DFT results

* tetragonal Cu₂ZnGeTe₄ (I-4), -1% biaxial strain in the (001) plane: MACE-MPA-0 (machine-learned potential) (remark: without LO-TO splitting) highest Γ-point phonon frequency 190 1/cm
* monoclinic MoOBr₂I₂ (C2/m), -0.75% biaxial strain in the (001) plane: rVV10 (remark: without LO-TO splitting) highest Γ-point phonon frequency 488 1/cm
* trigonal silicon disulfide (P3₂21), at 4.5 GPa: GGA-PBEsol (remark: without LO-TO splitting) highest Γ-point phonon frequency 554 1/cm [observed: SiS2 (bulk chain structure of edge-sharing tetrahedra, Ibam) at ambient pressure: highest zone-centre phonon = 630 cm⁻¹ (Raman)]
* orthorhombic ordered GaAs₀.₈P₀.₂ (Imm2): GFN1-xTB (tight binding) (remark: without LO-TO splitting) highest Γ-point phonon frequency 312 1/cm
* trigonal HfTaGaC (P-3m1), +1% biaxial strain in the (11-20) plane: PET-MAD-S 1.6 (machine-learned potential) (remark: without LO-TO splitting) highest Γ-point phonon frequency 601 1/cm
* hexagonal Ti₄CuGaN₂ (P-6m2): PET-OMat-S (machine-learned potential) (remark: without LO-TO splitting) highest Γ-point phonon frequency 597 1/cm
* rhombohedral InGa₅B₂Sb₈ (R3m), -3% uniaxial strain along [11-20]: MACE-MPA-0+D3(BJ) (machine-learned potential) (remark: without LO-TO splitting) highest Γ-point phonon frequency 487 1/cm
* orthorhombic Pb₃CaTe₄ (Cmmm): r²SCAN (remark: without LO-TO splitting) highest Γ-point phonon frequency 161 1/cm
* cubic CoPd₇ (Fm-3m): PET-OMat-S (machine-learned potential) (remark: without LO-TO splitting) highest Γ-point phonon frequency 229 1/cm
* monoclinic Li₂LaBiTe₄ (P2/m): PET-OMAD-S (machine-learned potential) (remark: without LO-TO splitting) highest Γ-point phonon frequency 240 1/cm
* ScAsO4 (Cmmm): GGA-PBEsol (remark: without LO-TO splitting) highest Γ-point phonon frequency 782 1/cm
* tetragonal ZrTiCu (I4mm): r²SCAN (remark: without LO-TO splitting) highest Γ-point phonon frequency 263 1/cm
* cubic TaPtAl (F-43m): GGA-PBEsol (remark: without LO-TO splitting) highest Γ-point phonon frequency 291 1/cm
* orthorhombic Ca₂PtO₄ (Cmmm): MACE-MPA-0 (machine-learned potential) (remark: without LO-TO splitting) highest Γ-point phonon frequency 521 1/cm
* hexagonal vanadium monoselenide (P6₃/mmc), -2% uniaxial strain along [0001]: GGA-PBEsol (remark: not the ground state; without LO-TO splitting) highest Γ-point phonon frequency 256 1/cm
* rhombohedral Yb₆NbO₁₂ (R-3), on the lattice of Y6NbO12: GGA-PBEsol (remark: without LO-TO splitting) highest Γ-point phonon frequency 699 1/cm
* monoclinic CoTe₅ (P2/m): PET-OMat-S (machine-learned potential) (remark: doubtful; without LO-TO splitting) highest Γ-point phonon frequency 218 1/cm
* ZrIn3 (I4/mmm), +2.4% biaxial strain in the (001) plane: r²SCAN (remark: without LO-TO splitting) highest Γ-point phonon frequency 164 1/cm
* rhombohedral NaAlPb₂O₆ (R3): MACE-MPA-0 (machine-learned potential) (remark: without LO-TO splitting) highest Γ-point phonon frequency 597 1/cm
* tetragonal CuHg₂InSe₄ (I-4), +0.5% biaxial strain in the (001) plane: SevenNet-0 (machine-learned potential) (remark: without LO-TO splitting) highest Γ-point phonon frequency 188 1/cm
* HfSnO4 (Cmmm): PET-MAD-S 1.6 (machine-learned potential) (remark: without LO-TO splitting) highest Γ-point phonon frequency 778 1/cm
* rhombohedral Y₄AuZn₂Al (R-3m): GGA-PBEsol (remark: without LO-TO splitting) highest Γ-point phonon frequency 249 1/cm
* rhombohedral CdZn₄SSe₄ (R3m): MACE-MPA-0 (machine-learned potential) (remark: without LO-TO splitting) highest Γ-point phonon frequency 297 1/cm
* LaNiGe (P4/nmm): PET-OMat-S (machine-learned potential) (remark: without LO-TO splitting) highest Γ-point phonon frequency 196 1/cm